{"formula": "rhombohedral KTlInTiCl6", "sg": "No. 146", "xc": "hybrid DFT (HSE06)", "atomic volume [Å3/atom]": 31}
{"formula": "monoclinic B2S2O9", "sg": "No. 5", "case": "+1.5% (001) biaxial strain", "xc": "HSE06+D3", "atomic volume [Å3/atom]": 11}
{"formula": "tetragonal SnPtS4", "sg": "No. 115", "xc": "MACE-MPA-0 (machine-learned potential)", "atomic volume [Å3/atom]": 22}
{"formula": "triclinic ordered Ba5N2Se0.5S1.5", "sg": "No. 1", "xc": "hybrid DFT (HSE06)", "atomic volume [Å3/atom]": 31}
{"formula": "Xe", "sg": "Fm-3m", "xc": "MACE-MPA-0+D3(BJ) (machine-learned potential)", "atomic volume [Å3/atom]": 67}
{"formula": "trigonal InAl5NAs5", "sg": "No. 156", "xc": "DFT-PBEsol", "atomic volume [Å3/atom]": 22}
{"formula": "orthorhombic VO2", "sg": "No. 63", "case": "+2.25% (001) biaxial strain", "xc": "PET-OMat-S (machine-learned potential)", "atomic volume [Å3/atom]": 13, "observed": "unstrained VO2 (P21/c): volume = 9.79 Å³/atom (diffraction)"}
{"formula": "rhombohedral CdSnO3", "sg": "No. 155", "xc": "PBEsol+D3(BJ)", "atomic volume [Å3/atom]": 13}